{"formula": "beryllium selenide (BeSe)", "sg": "P4/nmm, No. 129", "case": "-1% axial strain in the [100] direction", "xc": "HISS", "calculated band gap [eV]": 3.89, "experimental value": "unstrained BeSe (F-43m): band gap 4.2 eV"}
{"formula": "MgHg2Te3", "sg": "I-4m2", "xc": "HSE", "calculated band gap [eV]": 0.87}
{"formula": "RhMoV2", "sg": "Fm-3m, No. 225", "xc": "HSE", "calculated band gap [eV]": 0.00}
{"formula": "NbLaBa2O6", "sg": "I4/m, No. 87", "xc": "r²SCAN", "calculated band gap [eV]": 3.58}
{"formula": "Ta5MoSi2", "sg": "P-4m2", "xc": "HSE12s+SOC", "calculated band gap [eV]": 0.00}
{"formula": "YGaInP3", "sg": "P63mc, No. 186", "xc": "AM05", "calculated band gap [eV]": 0.64}
{"formula": "magnesium sulphide (MgS)", "sg": "Pmmn, No. 59", "xc": "HSE", "calculated band gap [eV]": 4.49}
{"formula": "Bi3GaAl2Rb3H3", "sg": "R3, No. 146", "case": "+3% axial strain in the [1-100] direction", "xc": "GW (G0W0 from r2SCAN)", "calculated band gap [eV]": 0.81}
{"formula": "powellite (calcium molybdate)", "case": "-1% axial strain in the [001] direction", "xc": "HSE", "calculated band gap [eV]": 4.88, "experimental value": "unstrained CaMoO4 (tetragonal scheelite, I41/a): band gap 3.79 eV (powder, UV-vis diffuse reflectance)"}
{"formula": "sinoite (disilicon dinitride oxide)", "case": "(010) in-plane biaxial strain of -4.5%, no out-of-plane cell relaxation", "xc": "mBJ", "calculated band gap [eV]": 7.62}
{"formula": "In4GaP3Sb2", "sg": "R3m", "case": "+1.6% biaxial strain in the (11-20) plane", "xc": "BLYP+D3", "calculated band gap [eV]": 0.00}
{"formula": "Y3CuS6", "sg": "P-1", "xc": "MGGAC", "calculated band gap [eV]": 0.37}